Simulation summary

Task: estimate the DFT (PBEsol) result for rocksalt CdO.
Answer: volume per atom 13.0 Å³/atom
When it is measured, the volume is 12.94 Å³/atom (diffraction).